Simulation summary

HSE06@PBE gives a two-dimensional (2D) nanosheet of WSe2 a calculated energy band gap of 2.06 eV.
Experiment gives MgSnO3 (phase not stated) an optical gap of 3.38 eV (film, direct allowed, spray-deposited from 1:1 Mg:Sn solution, annealed at 500 C, Tauc plot). PBE gives MgSnO3 in R-3 (R-3 order with 38% unlike pairs) a calculated energy band gap of 1.74 eV.
Experimentally, Ga2AlN3 (alloy, P63mc) has a band gap of 4.09 eV (film, photoluminescence peak). GW (G0W0@PBE) predicts that Ga2AlN3 in No. 156 (+6.75% shear strain between [1-100] and [0001]) has a calculated energy band gap of 3.16 eV.
HSE03 gives Cu2CdSnO4 in No. 12 (-2% biaxial strain in the (001) plane) a calculated energy band gap of 1.41 eV.
HSE06 gives SiBr3 in No. 12 a calculated energy band gap of 5.11 eV.
PBEsol gives HgGeBi2 in No. 156 a calculated energy band gap of 0.00 eV.
AM05 gives ordered PbSe0.6Te0.4 in No. 12 (-0.5% biaxial strain in the (001) plane) a calculated energy band gap of 0.41 eV.
vdW-DF-cx gives W2Mo2SSe7 in No. 8 (+1.5% biaxial strain in the (100) plane) a calculated energy band gap of 0.71 eV.
PW91 predicts that ZnGeO2 in No. 129 has a calculated energy band gap of 0.00 eV.
LDA predicts that AgBiO2 in No. 166 has a calculated energy band gap of 0.67 eV.
r²SCANh predicts that AlTaO4 in No. 115 (at 16 GPa) has a calculated energy band gap of 4.43 eV.
WC predicts that In5GaP6 in No. 115 has a calculated energy band gap of 0.55 eV.
PBE gives TiTaMo2 in No. 123 (on the lattice of TiTaRu2) a calculated energy band gap of 0.00 eV.
Experiment gives HfO2 (monoclinic, P21/c) a band gap of 5.7 eV. HSEsol predicts that tetragonal HfO2 has a calculated energy band gap of 6.21 eV.
Experimentally, unstrained Cd2ZnSe3 (alloy, P63mc) has a band gap of 1.99 eV (295 K, photoluminescence). HSE06@PBE predicts that Cd2ZnSe3 in No. 156 (-1.5% biaxial strain in the (11-20) plane) has a calculated energy band gap of 1.53 eV.
r²SCAN+rVV10 gives Nd2NiO4 in No. 139 (remark: not the ground state) a calculated energy band gap of 0.00 eV.
PBE predicts that ordered ZnS0.5Se0.5 in No. 115 (+3% biaxial strain in the (001) plane) has a calculated energy band gap of 1.31 eV.
As measured, WSi2 (hexagonal, P6222) has a band gap of 0.4 eV (film, resistivity vs temperature). LDA predicts that tetragonal WSi2 in I4/mmm (-3.6% uniaxial strain along [001], other dimensions held) has a calculated energy band gap of 0.00 eV.
HSE06@PBE gives a two-dimensional (2D) nanosheet of Sb2Te2Se (+2% biaxial strain in its plane) a calculated energy band gap of 1.15 eV.
optB88-vdW gives Ge3SiO8 in R-3 (+2.4% biaxial strain in the (0001) plane) a calculated energy band gap of 1.18 eV.
GW (G0W0@LDA) gives HfSnS4 in No. 156 a calculated energy band gap of 1.99 eV.
PBE predicts that ordered MoSe0.25Te1.75 in No. 156 (+1.5% biaxial strain in the (0001) plane) has a calculated energy band gap of 0.24 eV.
PBEsol+D3 gives K4SnP2 in No. 166 a calculated energy band gap of 0.00 eV.
HSE06@PBE gives GeSi2N4 in No. 6 a calculated energy band gap of 5.23 eV.